Computed values

r2SCAN+rVV10 run on B2 CoAl (Pm-3m, No. 221) finished: C33 = 330 GPa, C44 = 162 GPa, C66 = 162 GPa
RPBE run on rock salt KF finished: C33 = 43.3 GPa, C44 = 13.2 GPa, C66 = 13.2 GPa; vs lab value: C44 12.32 GPa (cubic, single crystal, 295 K)
GGA-PBE run on RTP (RbTiO(PO₄)) finished: C33 = 144 GPa, C44 = 50.2 GPa, C66 = 42.5 GPa
GGA-PBEsol run on chalcopyrite CuGaTe₂ finished: C33 = 79.0 GPa, C44 = 35.8 GPa, C66 = 36.4 GPa
HSE run on ZrSiO4 (I41/amd) finished: C33 = 491 GPa, C44 = 111 GPa, C66 = 49.7 GPa; vs lab value: C33 489.6 GPa (zircon), C44 113.1 GPa (single crystal, 295 K, adiabatic), C66 48.92 GPa (zircon, 293 K, resonant ultrasound spectroscopy)
PBE+D3 run on Li₂GeO₃ (Cmc2₁, No. 36) finished: C33 = 135 GPa, C44 = 51.5 GPa, C66 = 36.4 GPa
HSE06+D3 run on CaFeSi₂O₆ (C2/c, No. 15) finished: C33 = 267 GPa, C44 = 68.8 GPa, C66 = 38.1 GPa
MS2 run on delta-AlO(OH) (Pmn2₁, No. 31) finished: C33 = 334 GPa, C44 = 149 GPa, C66 = 121 GPa
r2SCANh run on BaCrO₄ (barium chromium oxide) (Pnma, No. 62) finished: C33 = 108 GPa, C44 = 1.9 GPa, C66 = 18.7 GPa
r2SCAN+D3 run on Mn₂Al₃Si₃O₁₁(OH)₃ (P2₁/m, No. 11) (remark: D3 may have made this false) finished: C33 = 291 GPa, C44 = 69.0 GPa, C66 = 94.3 GPa
B3LYP run on cubanite (CuFe₂S₃) finished: C33 = 98.4 GPa, C44 = 25.0 GPa, C66 = 18.8 GPa
r2SCAN+D4 run on RhSb₃ (rhodium antimonide) (Im-3, No. 204) finished: C33 = 200 GPa, C44 = 53.4 GPa, C66 = 53.4 GPa
MS2 run on alpha-Ta finished: C33 = 284 GPa, C44 = 76.4 GPa, C66 = 76.4 GPa; vs lab value: C44 82.6 GPa (cubic, single crystal, 298 K)
LAK run on BaB₆ (barium boride) (Pm-3m, No. 221) finished: C33 = 392 GPa, C44 = 114 GPa, C66 = 114 GPa
optB86b-vdW run on cubic BaSnO₃ finished: C33 = 275 GPa, C44 = 95.4 GPa, C66 = 95.4 GPa
PBE+D3 run on half-Heusler HfCoSb finished: C33 = 296 GPa, C44 = 79.2 GPa, C66 = 79.2 GPa
optB86b-vdW run on NaCl-type YbP finished: C33 = 183 GPa, C44 = 25.4 GPa, C66 = 25.4 GPa; vs lab value: C44 62 GPa (NaCl structure, single crystal, Brillouin scattering)
vdW-DF3-opt2 run on α-CsCl finished: C33 = 39.4 GPa, C44 = 11.2 GPa, C66 = 11.2 GPa; vs lab value: C44 8.04 GPa (CsCl type, single crystal, 298 K)
r2SCANh run on Ca₂CuO₃ (calcium copper oxide) (Immm, No. 71) finished: C33 = 280 GPa, C44 = 118 GPa, C66 = 44.1 GPa
revTPSS run on Ca3Al2Si3O12 (Ia-3d) finished: C33 = 306 GPa, C44 = 97.1 GPa, C66 = 97.1 GPa; vs lab value: C44 102.9 GPa (grossular garnet, single crystal, 300 K)
B3LYP run on hexagonal HfB₂ finished: C33 = 445 GPa, C44 = 250 GPa, C66 = 265 GPa
vdW-DF2 run on rock salt NaF (Fm-3m, No. 225) finished: C33 = 106 GPa, C44 = 27.8 GPa, C66 = 27.8 GPa; vs lab value: C44 28 GPa (300 K)
rev-vdW-DF2 run on AlTi₄N₃ MAX phase finished: C33 = 374 GPa, C44 = 163 GPa, C66 = 156 GPa
PBE0 run on hexagonal TiB₂ finished: C33 = 500 GPa, C44 = 282 GPa, C66 = 312 GPa; vs lab value: C33 440 GPa (single crystal), C44 250 GPa (hexagonal, single crystal, 298 K), C66 299 GPa (single crystal, 300 K, rectangular parallelepiped resonance)